{"compound": "TlNi2S2", "space_group": "I4/mmm", "method": "PBEsol", "C33 [GPa]": 65.09, "C44 [GPa]": 16.30, "Voigt-Reuss-Hill Poisson ratio ν_VRH": 0.342, "longitudinal sound speed in the polycrystalline material [km s⁻¹]": 3.377, "transverse sound velocity v_t of the polycrystalline aggregate [km s⁻¹]": 1.655, "Debye temperature from elastic constants [K]": 213.8, "experiment": "Debye temperature 197 K (ThCr2Si2-type tetragonal, single crystal, calorimetric, specific heat at 1 T)"}
{"compound": "chalcopyrite AgAlS2", "space_group": "I-42d", "method": "PBEsol", "C33 [GPa]": 88.60, "C44 [GPa]": 25.64, "Voigt-Reuss-Hill Poisson ratio ν_VRH": 0.370, "longitudinal sound speed in the polycrystalline material [km s⁻¹]": 5.073, "transverse sound velocity v_t of the polycrystalline aggregate [km s⁻¹]": 2.301, "Debye temperature from elastic constants [K]": 281.4}